DFT results

Q: What does DFT-PBEsol give for ZrMo₂O₈ (zirconium molybdate) in Pmn2₁, orthorhombic (+2% uniaxial strain along [001], other dimensions held)?
A: The static ε_r is 12.7.

Q: What does DFT (LDA) give for CoV in Pm-3m?
A: The formation energy from the elements is -0.04 eV/atom.

Q: What does DFT-HSE06 give for alpha-iron disilicide?
A: The DOS near E_F (about ±0.2 eV) is 0.304 states/eV per atom and the mean magnitude of the group velocity on the Fermi surface is 3.025 10⁵ m/s.

Task: estimate the r²SCAN+D3(BJ) result for Mg2Zn3S5 in R3m.
Answer: one-third of the trace of the high-frequency dielectric tensor 4.697, isotropically averaged refractive index n(λ → ∞) 2.167 and birefringence (n_e − n_o) -0.028

Task: estimate the DFT-PBEsol result for AlZn₃ in R3̄m, rhombohedral (-1.5% biaxial strain in the (0001) plane).
Answer: lowest zone-centre optic mode frequency (negative when imaginary) 108.8 1/cm

Task: estimate the DFT-PBEsol result for Ta4CuAgAl6 in C2/m.
Answer: volume 15.7 Å^3/atom

Task: estimate the DFT-r2SCAN result for PbLaNaSeTe₂ in Cmcm, orthorhombic.
Answer: hole effective mass (harmonic mean over directions) 0.666 m0

Task: estimate the DFT-HSE06 result for CoAl₂ in P4/mmm, tetragonal.
Answer: formation energy from the elements -0.29 eV/atom

Q: What does WC give for Sc₅AlN₆ in Pmmm, orthorhombic (remark: doubtful: the gap is so narrow that the bands may be crossed or inverted)?
A: The calculated minimum direct energy gap is 0.111 eV.

Q: What does DFT-PBEsol give for SrIrNiZn in R3m?
A: The DOS near E_F (about ±0.2 eV) is 0.564 states/eV per atom, the mean magnitude of the group velocity on the Fermi surface is 3.553 10⁵ m/s, the Hill shear modulus is 33.31 GPa, the Hill-averaged Young's modulus is 88.12 GPa, the C11 is 204.6 GPa and the C12 is 94.10 GPa.

Task: estimate the TASK result for Ga₃Al₃As₂Sb₄ in P3m1, trigonal (remark: doubtful: so small a gap may close between the k-points).
Answer: calculated electronic band gap 0.09 eV

Task: estimate the DFT-PBEsol result for Cd5S3Te2 in I-4m2 (-1.5% uniaxial strain along [001]).
Answer: volume 28.1 Å^3/atom

Q: What does DFT-r2SCAN give for V₅Pt in Cmmm, orthorhombic?
A: The Debye temperature Θ_D from the average sound velocity is 405.0 K.

Q: What does DFT-HSE06 give for LaZnSi in P4/nmm?
A: The formation energy from the elements is -0.36 eV/atom.

Task: estimate the DFT-PBEsol result for KAgZnSeS in P1̄, triclinic (remark: doubtful: it relaxed to a cell whose proportions differ from the given one's by over 8%).
Answer: lowest zone-centre optic mode frequency (negative when imaginary) 17.26 1/cm, one-third of the trace of the high-frequency dielectric tensor 5.510 and isotropically averaged refractive index n(λ → ∞) 2.347

Task: estimate the DFT-HSE06 result for A-gadolinia (+3.38% shear strain between [1-100] and [0001]) (remark: without LO-TO splitting).
Answer: highest optical phonon frequency at Γ 484 1/cm
Experiment gives unstrained Gd2O3 (Ia-3) a highest zone-centre phonon of 569 cm⁻¹ (powder, Raman).

Q: What does EAM (force field) give for NiAl₂ in Fm3̄m, cubic?
A: The volume is 17.0 Å^3/atom.

Q: What does DFT-PBEsol give for MoRh₂Zn in Pmmm, orthorhombic?
A: The DOS near E_F (about ±0.2 eV) is 0.699 states/eV per atom, the mean magnitude of the group velocity on the Fermi surface is 4.544 10⁵ m/s, the Hill shear modulus is 104.4 GPa, the Hill-averaged Young's modulus is 273.9 GPa, the Drude ħω_p (rms average over x, y and z) is 5.934 eV and the product of resistivity and electron mean free path, averaged over directions is 7.617 10⁻¹⁶ Ω m².

Q: What does DFT-PBEsol give for Cs₆OTe₂ in Fm3̄m, cubic?
A: The electron effective mass m* is 0.30 m0.

Task: estimate the PET-OMAD-S (machine-learned potential) result for HfPd₂Al in I4/mmm, tetragonal.
Answer: formation energy from the elements -0.83 eV/atom

Q: What does DFT-r2SCAN give for TiTaMnNi in F-43m (+0.5% biaxial strain in the (001) plane)?
A: The volume is 13.7 Å^3/atom.

Task: estimate the PBEsol+D3(BJ) result for BeZnGe₂As₄ in I4̄, tetragonal.
Answer: calculated minimum direct energy gap 0.710 eV

Q: What does TASK give for Li₂ScRhO₄ in P2/m, monoclinic (remark: doubtful)?
A: The electron effective mass m* is 1.61 m0.

Q: What does RS-DDH give for scheelite calcium tungsten oxide (+1.5% biaxial strain in the (001) plane)?
A: The calculated electronic band gap is 6.73 eV.

Task: estimate the DFT-PBEsol result for BaNi₃Li₂ in P6/mmm, hexagonal.
Answer: C33 114.6 GPa, C44 16.86 GPa, Drude ħω_p (rms average over x, y and z) 3.093 eV, free-carrier plasma energy in the ab plane 3.356 eV, Drude ħω_p (c-axis component) 2.486 eV and product of resistivity and electron mean free path, averaged over directions 18.72 10⁻¹⁶ Ω m²

Task: estimate the AM05 result for W₄Mo₃ in R3̄m, rhombohedral.
Answer: DOS near E_F (about ±0.2 eV) 0.507 states/eV per atom

Task: estimate the SCAN result for Ba₂AuSi in R3m, rhombohedral.
Answer: DOS near E_F (about ±0.2 eV) 0.690 states/eV per atom and mean magnitude of the group velocity on the Fermi surface 3.132 10⁵ m/s

Task: estimate the DFT-PBEsol result for ordered RbAl₀.₂₅Ga₀.₇₅Si₀.₅Ge₀.₅ in Imm2, orthorhombic (+2.4% uniaxial strain along [001], other dimensions held) (remark: without LO-TO splitting).
Answer: highest optical phonon frequency at Γ 411 1/cm

Task: estimate the DFT-r2SCAN result for PNO in I2₁2₁2₁, orthorhombic (+1% biaxial strain in the (010) plane).
Answer: lowest zone-centre optic mode frequency (negative when imaginary) 221.0 1/cm, directionally averaged lattice thermal conductivity κ_L at 300 K 55.90 W/(m·K) and mean κ_lat of the monoisotopic crystal at T = 300 K 55.97 W/(m·K)

Q: What does DFT-r2SCAN give for ordered CsCuTe₀.₇₅Se₀.₂₅ in Cm, monoclinic (-3% uniaxial strain along [100])?
A: The maximum distance from Se to its first-shell neighbors is 2.270 Å and the average lateral strain is 0.908 %.

Task: estimate the MACE-MPA-0 (machine-learned potential) result for Sc₂ZrZn₃ in P4/mmm, tetragonal.
Answer: Hill shear modulus 43.85 GPa, Hill-averaged Young's modulus 109.6 GPa, C11 101.0 GPa, C12 55.21 GPa, C13 60.13 GPa and C33 106.5 GPa

Q: What does Stillinger-Weber (force field) give for Hg2Zn3S4Se in R3m?
A: The lowest zone-centre optic mode frequency (negative when imaginary) is 36.71 1/cm.